{"formula": "ZrAuGa2", "sg": "P4/mmm", "xc": "PET-MAD-S 1.6 (machine-learned potential)", "G_VRH [GPa]": 46.84, "E_VRH [GPa]": 121.5, "second-order elastic constant C11 [GPa]": 143.3, "second-order elastic constant C12 [GPa]": 89.36, "second-order elastic constant C13 [GPa]": 70.44, "second-order elastic constant C33 [GPa]": 149.6}
{"formula": "β-TaNO", "sg": "P21/c, #14", "case": "ε_biax = +2% in the (001) plane, all other strains zero", "xc": "PET-MAD-S 1.6 (machine-learned potential)", "E(ε) − E(0) [meV per atom]": 17.10, "average of the two in-plane principal stresses (tension taken as positive) [GPa]": 12.38}
{"formula": "PdAg", "sg": "P-6m2, #187", "xc": "BEEF-vdW", "volume [A^3/atom]": 17}
{"formula": "rocksalt zirconium nitride", "case": "+3% (111) biaxial strain", "xc": "r2SCAN", "phonon-induced electrical resistivity parallel to the basal plane at room temperature [uOhm cm]": 17.49, "c-axis resistivity due to electron-phonon scattering at room temperature [uOhm cm]": 16.57, "electron-phonon mass enhancement parameter λ": 0.898, "electron mean free path λ (300 K) [nm]": 4.292, "experimental value": "unstrained ZrN (Fm-3m): electron–phonon coupling constant = 0.627 (by McMillan's formula from the critical temperature); unstrained ZrN (rock-salt, Fm-3m): resistivity = 13.6 μΩ cm (bulk, approximate)"}
{"formula": "Sc2InAlGa2N6", "sg": "Pm, #6", "xc": "r2SCAN+D3(BJ)-ATM", "effective mass of electrons [m_e]": 0.29}
{"formula": "ScRhAu4", "sg": "C2/m, #12", "xc": "PBEsol", "DOS within ~0.2 eV of E_F [states/eV per atom]": 0.549, "G_VRH [GPa]": 50.36, "E_VRH [GPa]": 137.7, "ħω_p (directional average) [eV]": 3.998, "bulk resistivity × MFP, directional mean [10⁻¹⁶ Ω m²]": 14.70, "ν_H": 0.367}
{"formula": "CaAgSb", "sg": "P63mc, #186", "xc": "LDA", "G_VRH [GPa]": 36.01, "E_VRH [GPa]": 91.47, "second-order elastic constant C11 [GPa]": 126.5, "second-order elastic constant C12 [GPa]": 67.93, "second-order elastic constant C13 [GPa]": 33.44, "second-order elastic constant C33 [GPa]": 92.91}
{"formula": "InAl3N3As", "sg": "Pm, #6", "case": "16 GPa", "xc": "PET-OMAD-S (machine-learned potential)", "volume [A^3/atom]": 13}
{"formula": "Y2CrN", "sg": "C2/m, #12", "xc": "AM05", "DOS within ~0.4 eV of E_F [states/eV per atom]": 0.868, "spin polarisation of the electronic states near the Fermi level [%]": -8.64, "largest on-site spin moment [Bohr magnetons]": 4.041}
{"formula": "NbSiAs", "sg": "P4/nmm, #129", "xc": "r2SCAN", "lattice parameter a [Å]": 3.503, "lattice parameter c [Å]": 7.921, "density ρ [g/cm³]": 6.694, "nearest-neighbor distance averaged over all atoms [Å]": 2.612, "shortest Nb nearest-neighbour distance [Å]": 2.669, "longest center-to-vertex distance in the Nb coordination polyhedron [Å]": 2.846, "experimental value": "a = 3.491, c = 7.899 Å"}
{"formula": "MgZn3TeSe3", "sg": "Pm, #6", "xc": "rSCAN", "remark": "doubtful: it includes the strain energy of another functional's geometry", "formation energy from the elements [eV per atom]": -0.9}
{"formula": "CuPt-type In0.5Al0.5P", "case": "3 GPa", "xc": "HSE06", "calculated energy gap [eV]": 2.0, "experimental value": "In0.5Al0.5P (alloy, F-43m): smallest direct gap = 2.69 eV (film, 5 K)"}
{"formula": "Ti2Mo2C3", "sg": "I4/mmm, #139", "xc": "PBEsol", "remark": "without LO-TO splitting", "highest optical phonon frequency at Γ [cm⁻¹]": 758}
{"formula": "MgCdPbZnSe4", "sg": "I-4, #82", "case": "ε = +2% along [110], all other strain components zero", "xc": "HSE06", "calculated minimum direct energy gap [eV]": 2.815}
{"formula": "Rb4HgP2", "sg": "R-3m, #166", "xc": "HSE06", "lowest optical phonon frequency at Γ (imaginary shown as negative) [cm⁻¹]": 39.08}
{"formula": "Ga2AsBi", "sg": "R3m, #160", "case": "lattice fixed to that of Ga2AsSb", "xc": "PBEsol+D3(BJ)", "calculated energy gap [eV]": 0.0}
{"formula": "Sr2Bi2O7", "sg": "Imma, #74", "case": "-2.4% uniaxial deformation along [001]", "xc": "CHGNet 0.3.0 (machine-learned potential)", "lowest optical phonon frequency at Γ (imaginary shown as negative) [cm⁻¹]": -62.05}
{"formula": "BaSr2Tl4O9", "sg": "R32, #155", "xc": "MACE-MPA-0+D3(BJ) (machine-learned potential)", "remark": "without LO-TO splitting", "highest optical phonon frequency at Γ [cm⁻¹]": 518}
{"formula": "CoZnSn2O6", "sg": "R3", "xc": "LDA", "DOS within ~0.2 eV of E_F [states/eV per atom]": 0.674, "spin polarisation of the electronic states near the Fermi level [%]": -98.59, "largest on-site spin moment [Bohr magnetons]": 2.636}
{"formula": "HfRu4Zn2Ge", "sg": "P4/mmm, #123", "xc": "rSCAN", "volume [A^3/atom]": 14}
{"formula": "zirconium germanate", "sg": "Cmmm, #65", "case": "-0.75% (010) biaxial strain", "xc": "MACE-MPA-0 (machine-learned potential)", "E(ε) − E(0) [meV per atom]": 2.343, "average of the two in-plane principal stresses (tension taken as positive) [GPa]": -4.416}
{"formula": "Mg2Cu3In", "sg": "Cmmm, #65", "xc": "BEEF-vdW", "formation energy from the elements [eV per atom]": -0.1}
{"formula": "WRu3", "sg": "P63/mmc, #194", "case": "lattice fixed to that of TaRu3", "xc": "r2SCAN+SOC", "DOS within ~0.2 eV of E_F [states/eV per atom]": 1.061}
{"formula": "BaP4", "sg": "P21/c", "xc": "OFR2", "remark": "doubtful: the gap is so narrow that the bands may be crossed or inverted", "calculated minimum direct energy gap [eV]": 0.408}